{"formula": "tetragonal CuFeSe2 (copper iron selenide)", "sg": "P-42m, no. 111", "xc": "r2SCAN+D4", "spin moment of Fe [μB]": 3.26}
{"formula": "Rb2TeI6", "sg": "Fm-3m", "case": "on the r2SCAN+rVV10 structure", "xc": "DD-r2SCANH with spin-orbit coupling", "calculated least direct gap [eV]": 2.27}
{"formula": "fcc palladium hydride", "xc": "optB86b-vdW", "formation energy [eV per atom]": -0.06}
{"formula": "seligmannite (PbCuAsS3)", "xc": "rVV10", "formation energy [eV per atom]": -0.34}
{"formula": "orthorhombic ZrGeTe4", "sg": "Cmc2_1, no. 36", "xc": "revTPSS", "formation energy [eV per atom]": -0.58}
{"formula": "hcp scandium", "sg": "P6_3/mmc, no. 194", "xc": "revPBE", "spin moment of Sc [μB]": 0.28}
{"formula": "cesium hexaiodostannate double perovskite", "case": "cell and ions relaxed in r2SCAN+rVV10", "xc": "HSE06 with spin-orbit coupling", "calculated least direct gap [eV]": 0.63}
{"formula": "orthorhombic Mg2GeSe4", "sg": "Pnma, no. 62", "case": "r2SCAN-optimized structure", "lab value": "band gap 2.02 eV (orthorhombic, single crystal)", "xc": "B3LYP", "calculated least direct gap [eV]": 2.93}
{"formula": "Hg3Se2Br2", "sg": "C2/m", "xc": "PBE", "formation energy [eV per atom]": -0.37}
{"formula": "Rb2CO3", "sg": "P21/c", "xc": "optB86b-vdW", "lattice constant a [Å]": 5.874, "lattice constant b [Å]": 10.137, "lattice constant c [Å]": 7.165, "cell angle β [degrees]": 99.28}
{"formula": "Be3Al2Si6O18", "sg": "P6/mcc", "lab value": "shear modulus 78.8 GPa (beryl, single crystal, 298 K), Poisson's ratio 0.306 (beryl, single crystal, 298 K, sample of density 2.724 g/cm3, Hill average from single-crystal elastic constants, ultrasonic pulse), C11 308.5 GPa (hexagonal, single crystal, 298 K), C12 128.9 GPa (hexagonal, single crystal, 298 K), C13 118.5 GPa (hexagonal, single crystal, 298 K)", "xc": "revPBE+D3", "isotropic shear modulus [GPa]": 72.3, "isotropic Young's modulus [GPa]": 190, "isotropic Poisson's ratio": 0.316, "elastic constant C11 [GPa]": 290, "elastic constant C12 [GPa]": 123, "elastic constant C13 [GPa]": 115}
{"formula": "orthorhombic Cs2SO4 (caesium sulfate)", "sg": "Pnma, no. 62", "lab value": "formation enthalpy -1443 kJ/mol (orthorhombic)", "xc": "r2SCAN+D4", "formation energy [eV per atom]": -2.07}
{"formula": "cubic perovskite CsCaCl3", "sg": "Pm-3m", "case": "on the r2SCAN+rVV10 structure", "xc": "mBJ", "calculated least direct gap [eV]": 7.07}
{"formula": "orthorhombic In2Te3 (indium(III) telluride)", "sg": "Imm2, no. 44", "lab value": "In2Te3 (F-43m): volume 35.18 Å³/atom (diffraction)", "xc": "PBE+D3", "volume [Å³ per atom]": 35.2}
{"formula": "orthorhombic EuZnGeS4", "sg": "Fddd, no. 70", "lab value": "a = 12.234, b = 20.398, c = 20.682 Å (296 K, diffraction, on the paper's own axes)", "xc": "PBEsol", "lattice constant a [Å]": 12.038, "lattice constant b [Å]": 20.026, "lattice constant c [Å]": 20.021}
{"formula": "orthorhombic Sm4GaSbS9", "sg": "Aea2, no. 41", "case": "r2SCAN-optimized structure", "lab value": "band gap 2.23 eV (orthorhombic)", "xc": "G0W0@HSE06", "remark": "4f levels left out", "calculated band gap [eV]": 3.68}
{"formula": "C15 Laves phase CeIr2", "xc": "HSE06", "volume [Å³ per atom]": 18.5}
{"formula": "demicheleite-(Br) (bismuth sulfobromide)", "lab value": "a = 8.02, b = 4.01, c = 9.7 Å (diffraction, on the paper's own axes)", "xc": "SCAN", "lattice constant a [Å]": 8.290, "lattice constant b [Å]": 4.061, "lattice constant c [Å]": 10.086}
{"formula": "orthorhombic chromium monoboride", "lab value": "formation enthalpy -78.9 kJ/mol (orthorhombic, 298 K)", "xc": "r2SCAN", "formation energy [eV per atom]": -0.42}
{"formula": "Cs2AgVS4", "sg": "Fddd", "xc": "PBE", "formation energy [eV per atom]": -1.01}
{"formula": "C14 HfAl2", "lab value": "a = 5.244 Å (MgZn2 type (C14))", "xc": "r2SCAN+rVV10", "lattice constant a [Å]": 5.223, "lattice constant c [Å]": 8.628}
{"formula": "tetragonal diplatinum silicide", "lab value": "a = 3.933, c = 5.91 Å", "xc": "PBE+D3", "lattice constant a [Å]": 3.938, "lattice constant c [Å]": 5.922}
{"formula": "Ti2AlC MAX phase", "lab value": "longitudinal speed of sound 8.59 km/s (polycrystal, resonant ultrasound spectroscopy), transverse speed of sound 5.423 km/s (polycrystal, resonant ultrasound spectroscopy), Debye temperature 746 K (211 MAX phase, calorimetric)", "xc": "vdW-DF2", "longitudinal speed of sound [km/s]": 8.21, "transverse speed of sound [km/s]": 5.15, "Debye temperature [K]": 691}
{"formula": "beta-iron(II) sulfate", "xc": "PBE+D3", "remark": "D3 may have made this false; in its own antiferromagnetic order", "net magnetic moment [μB per atom]": 0.00}